Simulation summary

According to PET-OMat-S (machine-learned potential), TaFeNi2 (P4/mmm) has a softest optical mode frequency at q = 0 (negative if unstable) of 152.4 cm⁻¹.
At the DFT-r2SCAN level, tetragonal CrPt₅P (P4/mmm) (opposite spins on successive (001) layers) shows a net magnetization of 0.0 Bohr magnetons per atom.
According to DFT-PBEsol, monoclinic Sc₆SnGeTe₄ (C2/m) has a V/N of 24 Å3/atom.
According to PET-OMat-S (machine-learned potential), KNaCdSnS4 (I-4) (I-4 order with 33% unlike pairs) has a V/N of 29 Å3/atom.
According to HSEsol, monoclinic FeZn₁₃ (C2/m) has a V/N of 14 Å3/atom. In the lab, it shows a volume of 14.66 Å³/atom (293 K, diffraction).
At the DFT-PBEsol level, SnSi5N8 (F-43m) shows a softest optical mode frequency at q = 0 (negative if unstable) of 220.8 cm⁻¹, a relative permittivity εr (electronic contribution, averaged over directions) of 5.745, a long-wavelength index of refraction (isotropic average) of 2.397 and a birefringence Δn (ne − no) of 0.000.
At the optB86b-vdW level, rhombohedral Pt₂NiRu₃ (R3m) shows a density of states within about 0.2 eV of the Fermi energy of 1.224 states/eV per atom.
At the DFT-HSE06 level, orthorhombic Pb₂Hg₂S₃Te (Amm2) shows a theoretical lowest direct band-gap energy E_dir of 1.192 eV and a directionally averaged hole effective mass (harmonic mean) of 1.086 m_e.